Simulation summary

We ran PET-OMat-S+D3(BJ) (machine-learned potential) on orthorhombic ordered Cd0.5Hg0.5SbS2Cl (Pmn21) and found that its formation energy per atom is -0.63 eV per atom. We ran r2SCAN on As substituting for S (next to 3 Zr) in ZrVS4 (P-6m2) (under +1% of biaxial strain in the (0001) plane, 1 in 16) (remark: doubtful: it includes the strain energy of another functional's geometry) and found that its substitutional energy is 2.84 eV. We ran PBEsol on the (11-20) surface of Ge2SiC (P3m1) (8.7 Å film) (remark: doubtful: the gap is so narrow that the bands may be crossed or inverted) and found that its computed bandgap energy is 0.05 eV. We ran PBEsol on the Pt_Fe defect (site 2 of 3) in monoclinic Co2 Fe5 Ni3 (P2/m) (10% Pt doping) and found that its unit-cell edge length a is 4.318 Å, its b-axis lattice constant is 2.495 Å, its cell parameter along the c axis is 10.32 Å, its mean distance between the dopant and its 12 nearest neighbours is 2.519 Å and its relative change in volume per atom is 2.587 %. When the Se_i^{0} defect in tetragonal barium triselenide (BaSe3) (P-421m) (periodic cell with 32 atoms) is calculated with HSE06@PBE, the computed maximum gap around the Fermi energy is 1.363 eV and the computed energy of the lowest unoccupied state relative to the highest occupied state is 1.363 eV. Experimentally, undoped BaSe3 (P-421m) has a band gap of 1.6 eV (powder, optical absorption edge). We ran r2SCAN on M-carbon (C) (C2/m) and found that its average distance from C to its 4 nearest neighbors is 1.548 Å. We ran PBEsol on a sheet of α-MoCl3 (C2/m) (2 layers) (remark: doubtful: the pseudopotential, basis or grid may have caused an error) and found that its electron affinity is 4.99 eV. When cubic Mg3 P4 Sb2 (P-43m) is calculated with PBE, the formation energy per atom is -0.13 eV per atom. When the Al_Ge defect (next to 1 Ge and 3 Si) in triclinic Ge1 Si2 (P1) (on 1 of 8 sublattice sites) is calculated with PET-OMat-S (machine-learned potential), the substitutional energy is 0.53 eV. When the (100) surface of tetragonal lanthanum copper oxyselenide (LaCuOSe) (P4/nmm) (6.0 Å thin film) is calculated with PBE+D4+U (remark: doubtful: it includes the strain energy of another functional's geometry), the γ_surf is 1.07 J m-2. When Ru2GaP (P21) is calculated with r2SCAN (remark: doubtful: the gap is so narrow that the bands may be crossed or inverted), the computed direct gap E_g,dir is 0.176 eV. We ran AM05 on monoclinic Ni3 Pd1 Pt4 Si8 (Pm) (remark: doubtful: it includes the strain energy of another functional's geometry) and found that its formation energy per atom is -0.68 eV per atom. When a sheet of As2SeS2 is calculated with PBE, the electron affinity is 3.73 eV. We ran PBE+D3(BJ) on Pb substituting for Bi in BiSb3SeTe5 (Cm) (1 in 4) and found that its unit-cell edge length a is 7.349 Å, its b-axis lattice constant is 4.243 Å, its cell parameter along the c axis is 19.95 Å, its mean distance between the dopant and its 6 nearest neighbours is 3.164 Å and its relative change in volume per atom is -0.557 %. We ran PBEsol on full-Heusler CrCo2Si and found that its computed bandgap energy is 0.00 eV. When NbWS2Se2 (P3m1) is calculated with PBE+D3(BJ), the D(E) averaged from about 0.4 eV below to about 0.4 eV above E_F is 0.385 states/eV per atom. When zinc-blende ZrC (F-43m) is calculated with HSE06, the computed bandgap energy is 0.91 eV. When simple cubic germanium(001) (13.5 Å thin film) is calculated with PBE, the D(E) averaged from about 0.2 eV below to about 0.2 eV above E_F is 0.631 states/eV per atom. We ran PET-MAD-S 1.6 (machine-learned potential) on the S_Mo^{0} defect (site 1 of 2) in orthorhombic Mo2 Re1 S8 W1 (Pmm2) (24-site supercell, all Δμ = 0 relative to the elemental phases) (remark: doubtful: it includes the strain energy of another functional's geometry) and found that its ΔE_f is 5.51 eV. We ran RPBE on Co (Fm-3m) and found that its net magnetic moment μ is 1.70 Bohr magnetons per atom. Experiment gives it a saturation moment per atom of 1.7 μB (close-packed cubic). We ran PBE on tetragonal Hf1 Sr1 Zn2(110) (P4/mmm) (7.4 Å thin film) and found that its D(E) averaged from about 0.2 eV below to about 0.2 eV above E_F is 0.858 states/eV per atom. When the (11-20) surface of FePd (R-3m) (6.7 Å film) is calculated with LDA, the net magnetic moment μ is 1.64 Bohr magnetons per atom. When an isolated sheet of monoclinic Hf1 S3 Se1 Sn1 (Cm) (N = 2 layers) is calculated with PBE+D3(BJ) (remark: doubtful), the ionization potential is 6.19 eV. When B20 RuGe(001) (9.7 Å thin film) is calculated with PBE (remark: doubtful: it includes the strain energy of another functional's geometry), the γ_surf is 1.58 J m-2. When monoclinic ordered Hf0.5Ti0.5S2(010) (Pc) (18.6 Å thin film) is calculated with PBE, the electron affinity is 5.31 eV. When monoclinic Mg2 O3 Zn1(010) (C2/m) (9.1 Å thin film) is calculated with PBE, the average nearest-neighbour interatomic distance is 2.055 Å, the separation of the film's two opposite outermost atomic planes is 7.437 Å and the shortest interatomic contact is 2.006 Å. When the C_N defect (next to 1 Al and 3 Ga) in rhombohedral ordered Ga0.5Al0.5N (R3m) (on 1 of 14 sublattice sites) is calculated with PBE (remark: doubtful: the moment doesn't fit the electron count, so bands are partly filled on this k-mesh), the computed maximum gap around the Fermi energy is 2.243 eV and the computed energy of the lowest unoccupied state relative to the highest occupied state is 0.000 eV. When the W_i^{0} defect in hexagonal ordered W0.5Mo0.5O2 (P-6m2) (24-site supercell, all Δμ = 0 relative to the elemental phases) is calculated with PBE+D3(BJ), the ΔE_f is 7.03 eV. We ran PBEsol on In2Al3GaN6 (P1) and found that its hole conductivity effective mass (directional harmonic mean) is 0.530 mₑ, its G_Hill is 92.17 GPa, its E_Hill is 235.5 GPa, its highest Γ-point phonon frequency of the simulation cell is 700.2 1/cm, its mixing energy relative to InAl2N3 and InGa2N3 in the Cmc21 structure is 1.499 meV atom⁻¹ and its Poisson's ratio ν_H in the Hill approximation is 0.277. We ran HSE06@PBE on wurtzite Si0.5Ge0.5(10-10) (6.8 Å slab, dangling bonds saturated with H) (remark: doubtful: differences from other cells or methods may come from unequal k-meshes, smearings or other settings) and found that its computed bandgap energy is 1.72 eV. In the lab, Si0.5Ge0.5 (alloy, amorphous) shows an optical gap of 1.43 eV (film, hydrogenated a-Si,Ge:H, about 50 at.% Ge, magnetron sputtered, Tauc plot). When tetragonal Co1 Fe1 Ni1 Pt1 (P4mm) is calculated with LDA, the min. optical phonon freq. at Γ (imag. as negative) is 112.8 1/cm. We ran r2SCAN on trigonal Ca1 Sb2 Zn2 (P-3m1) and found that its unit-cell edge length a is 4.441 Å and its cell parameter along the c axis is 7.461 Å. When Ca1 Sb2 Zn2 (P-3m1) is measured, a = 4.441, c = 7.464 Å (diffraction).